compound  symmetry  case  measured  theory  remark  result
PdAu2Cd2  I4/mmm  -  -  r²SCAN  -  ρ 13.53 g cm⁻³; cohesive energy (E_coh) 2.88 eV/atom; Fermi-level density of states 0.31 per eV per atom
monoclinic KLuO8S2  No. 5  -  -  HSE06  -  calculated minimum direct band gap 8.11 eV
monoclinic Cu2MgO4  No. 10  -  -  r²SCAN  the magnetic order is undecided  net magnetic moment μ 0.00 μB per atom
FeAsO4  Cmcm  -  FeAsO4 (P21/c): volume 12.36 Å³/atom (diffraction)  r2SCAN+U  -  atomic volume 11.7 Å^3/atom
monoclinic S4SiSr2  No. 4  -  S4SiSr2 (monoclinic, P21/m): density 3.18 g/cm³ (direct density measurement)  PBE  -  ρ 3.11 g cm⁻³; energy relative to competing phases -59 meV per atom; cohesive energy (E_coh) 4.45 eV/atom
tetragonal Cl12Cs4IrSb  No. 123  -  -  r2SCAN+rVV10  the magnetic order is undecided  maximum on-site magnetic moment 0.17 μB; μ0M 0.01 T; magnitude of the spin polarisation P at the Fermi energy 55 %; energy of the lowest non-ferromagnetic order relative to the ferromagnetic state 0.0 meV per magnetic atom
tetragonal Ba2HfO6Re  No. 123  -  -  r²SCAN  -  ρ 8.74 g cm⁻³; cohesive energy (E_coh) 6.44 eV/atom
tetragonal Cl4Cs2I2Mg  No. 123  -  -  r²SCAN  -  ΔHf -1.75 eV/atom
monoclinic AlPt2Sc2  No. 12  -  -  r²SCAN  -  ΔHf -1.17 eV/atom
rhombohedral Cd4NaSb3  No. 166  -  -  r²SCAN  -  bulk elastic modulus 32 GPa
rhombohedral MgO3Te  No. 148  -  -  r²SCAN  -  ε∞ (r2SCAN) 3.27
Sr2CoSbO6  Cmc21  -  -  r²SCAN  -  ρ 5.90 g cm⁻³; energy relative to competing phases 41 meV per atom; cohesive energy (E_coh) 5.01 eV/atom
Ni3Bi2S2  R-3m  -  -  r²SCAN  -  ΔHf -0.12 eV/atom
monoclinic KLiS3Ti  No. 15  -  -  r²SCAN  -  ρ 2.38 g cm⁻³; energy relative to competing phases -1 meV per atom; cohesive energy (E_coh) 4.24 eV/atom
orthorhombic GdLiO6Ti2  No. 31  -  -  r2SCAN+U  the magnetic order is undecided  net magnetic moment μ 0.70 μB per atom
LaIr2Si  I41/amd  -  -  PBE  -  net magnetic moment μ 0.00 μB per atom
CsAgBr2  Cmcm  -  -  r2SCAN+rVV10  -  ρ 5.03 g cm⁻³; energy relative to competing phases -6 meV per atom; cohesive energy (E_coh) 2.98 eV/atom
cubic Ba2HgO6W  No. 225  -  -  r2SCANh  -  calculated minimum direct band gap 4.17 eV; ρ 8.35 g cm⁻³; energy relative to competing phases 47 meV per atom
tetragonal PbPd6Te2  No. 107  -  -  r²SCAN  -  shear modulus 30 GPa; Young modulus 82 GPa
monoclinic O4TiTl4  No. 8  -  -  HSE06  -  atomic volume 20.4 Å^3/atom
monoclinic CoO6SrTe2  No. 14  -  -  r2SCAN+U  -  ρ 5.62 g cm⁻³
tetragonal CrPReRu  No. 82  -  -  r²SCAN  -  ΔHf -0.29 eV/atom
tetragonal HgK2S2  No. 139  -  -  r²SCAN  -  ρ 3.36 g cm⁻³; energy relative to competing phases -59 meV per atom; cohesive energy (E_coh) 2.63 eV/atom
monoclinic AlNi3O8Rb  No. 8  -  -  r2SCAN+rVV10  -  atomic volume 9.9 Å^3/atom
rhombohedral C2PS2U5  No. 166  -  -  r²SCAN  -  ΔHf -1.05 eV/atom
orthorhombic CuLiS  No. 67  -  -  HSE06  -  calculated minimum direct band gap 3.00 eV
hexagonal BaIn5Ni3  No. 191  -  -  r²SCAN  -  net magnetic moment μ 0.04 μB per atom
monoclinic Bi2Se3  No. 11  -  Bi2Se3 (phase not stated): band gap 0.3 eV (bulk, approximate)  HSE06+D3  -  calculated energy band gap 0.82 eV
GdOs2Si2B  P4/mmm  -  -  PBE  -  maximum on-site magnetic moment 6.85 μB; μ0M 0.00 T; magnitude of the spin polarisation P at the Fermi energy 0.0 %; energy of the lowest non-ferromagnetic order relative to the ferromagnetic state -8 meV per magnetic atom
cubic TaZn3  No. 221  no spin  -  r²SCAN  -  bulk elastic modulus 146 GPa
monoclinic Be4CoN  No. 12  -  -  r²SCAN  -  atomic volume 7.8 Å^3/atom
stannite CdCu2SiTe4  -  -  -  HSEsol  -  ΔHf -0.29 eV/atom